Calculated properties

With PET-MAD-S 1.6 (machine-learned potential), we obtain for SrCa2MoN4 in Pmn21 (at 8 GPa) a mean atomic volume of 14.2 Å³ per atom.
Calculations on AuPd4Sb in R-3m with GGA-PBEsol yield a mean atomic volume of 18.6 Å³ per atom.
Calculations on Zn2SiSe4 in Fd-3m with PET-OMat-S (machine-learned potential) yield a mean atomic volume of 21.8 Å³ per atom.
Calculations on ordered EuRhAl₄Si₀.₅Ge₁.₅ in I4mm, tetragonal (at 4 GPa) with MACE-MPA-0 (machine-learned potential) yield a mean atomic volume of 17.8 Å³ per atom.
Calculations on Pb₇La₃ in Cmmm, orthorhombic with r²SCAN yield a mean atomic volume of 31.2 Å³ per atom.
With HSE, we obtain for ZnRu₃Hf₄ in P4/mmm, tetragonal (at 6 GPa) a mean atomic volume of 16.6 Å³ per atom.
Calculations on In4SeS in Amm2 (+1.5% biaxial strain in the (001) plane) with r²SCAN yield a mean atomic volume of 26.3 Å³ per atom.
With vdW-DF3-opt2, we obtain for WNb in I4₁/amd, tetragonal a mean atomic volume of 16.6 Å³ per atom.
Calculations on Al₃NiRhPt in I4/mmm, tetragonal with r2SCAN+SOC yield a mean atomic volume of 13.1 Å³ per atom.
With GGA-PBEsol, we obtain for Hg₅MgSe₆ in R32, rhombohedral a mean atomic volume of 28.0 Å³ per atom.
With MACE-MPA-0 (machine-learned potential), we obtain for PtSnS₄ in P-4m2, tetragonal (+3% strain applied along the [001] axis) a mean atomic volume of 22.7 Å³ per atom.
Calculations on In₂Mo₂C in P6₃/mmc, hexagonal with BEEF-vdW yield a mean atomic volume of 17.1 Å³ per atom.
Calculations on Mo2Au in I4/mmm (at 5 GPa) with PET-OMAD-S (machine-learned potential) yield a mean atomic volume of 15.4 Å³ per atom.
With AM05, we obtain for SnPb₄S₃Se₂ in I4/mmm, tetragonal a mean atomic volume of 26.7 Å³ per atom.
Calculations on Sc3Cu2Li in P4/mmm with HSE yield a mean atomic volume of 18.9 Å³ per atom.
With HSE06+D3, we obtain for C₈H₆IN in P-1, triclinic a mean atomic volume of 12.5 Å³ per atom.
Calculations on PtNiMo₂ in Pmm2, orthorhombic (at 6 GPa) with r²SCAN yield a mean atomic volume of 13.8 Å³ per atom.
Calculations on chalcopyrite CdSnAs2 in I-42d (+1.5% biaxial strain in the (001) plane) with mBEEF yield a mean atomic volume of 28.9 Å³ per atom.
Calculations on Al₂SSe₂ in I4₁md, tetragonal (at 2 GPa) with MACE-MPA-0+D3(BJ) (machine-learned potential) yield a mean atomic volume of 24.7 Å³ per atom.
Calculations on In₄HgSb₄Te in R3m, rhombohedral with PET-OMat-S (machine-learned potential) yield a mean atomic volume of 36.7 Å³ per atom.
With GGA-PBEsol, we obtain for ZrTi₄SiN₂ in P-6m2, hexagonal a mean atomic volume of 13.3 Å³ per atom.
Experiment gives ZrTe (Pnma) at ambient pressure a volume of 24.20 Å³/atom (293 K, diffraction). With MS-PBEl, we obtain for MnP-type zirconium monotelluride in Pnma, orthorhombic (at 2 GPa) a mean atomic volume of 23.8 Å³ per atom.
Calculations on Al₂GaFe₅ in I4/mmm, tetragonal with GGA-PBEsol yield a mean atomic volume of 11.2 Å³ per atom.
Calculations on Zr2PtIr3Si4 in P-4m2 with HSE yield a mean atomic volume of 15.6 Å³ per atom.
In the lab, unstrained GaSe (P63/mmc) shows a volume of 24.13 Å³/atom (diffraction). With HSE06+D3, we obtain for 2H β-gallium selenide (+1% strain applied along the [0001] axis) a mean atomic volume of 25.3 Å³ per atom.
With GGA-PBEsol, we obtain for TiFeN in P4/nmm a mean atomic volume of 10.0 Å³ per atom.
Calculations on Al₈RhTa₂Ti in Pmm2, orthorhombic with GGA-PBEsol yield a mean atomic volume of 15.3 Å³ per atom.
Calculations on VTiZrN₃ in P-3m1, trigonal (0% unlike-species pairs, P-3m1 ordering) with r²SCAN yield a mean atomic volume of 10.1 Å³ per atom.
With PET-MAD-S 1.6 (machine-learned potential), we obtain for In2Al4P5Sb in P3m1 (+0.5% biaxial strain in the (10-10) plane) a mean atomic volume of 23.7 Å³ per atom.
With optPBE-vdW, we obtain for LiSeAsO in Cm, monoclinic a mean atomic volume of 19.5 Å³ per atom.
With DFT-LDA, we obtain for PbSn2Mg2Te5 in I4mm (+1% uniaxial strain along [110]) a mean atomic volume of 29.6 Å³ per atom.
Calculations on ordered Sc₀.₇₅In₀.₂₅N in C2/c, monoclinic with r²SCAN yield a mean atomic volume of 11.8 Å³ per atom.